Rb2NaMnF6 in I4/mmm | DFT-PBE | theoretical lowest direct bandgap: 0.73 eV
Re3S2Cl5 in I-4 | DFT-PBE | net magnetic moment μ: 0.0 μ_B/atom
LiCaAs in P63/mmc | DFT-r2SCAN | E_form: -1.2 eV per atom
TlMoO4 in P-3m1, without spin polarization | DFT-r2SCAN | volumetric mass density: 5.28 g/cm³ | cohesive energy: 4.87 eV per atom
tetragonal La2CoO4 in I4/mmm | r²SCAN+U | volumetric mass density: 6.94 g/cm³ | ΔE vs. competing phases: 26 meV atom⁻¹
B1 HfN | DFT-r2SCAN | volumetric mass density: 13.80 g/cm³ | ΔE vs. competing phases: 39 meV atom⁻¹ | cohesive energy: 7.45 eV per atom | DOS(E_F): 0.30 per eV per atom; vs observed: density 14 g/cm³ (theoretical density), cohesive energy 371 kcal/mol
FeWO4 in P2/c | DFT-PBE | largest atom-resolved magnetic moment: 3.38 μB | net magnetization: 0.62 T | magnitude of the spin polarisation P at the Fermi energy: 100 % | magnetic energy difference ΔE = E_other − E_FM (lowest-energy other order): 16 meV per magnetic atom; vs observed: ordered moment 4.75 μB (for Fe, at 30 K, by neutron diffraction, on a powder)
Sr2PtTiO5 in Pmm2 | DFT-HSE06 | E_form: -2.5 eV per atom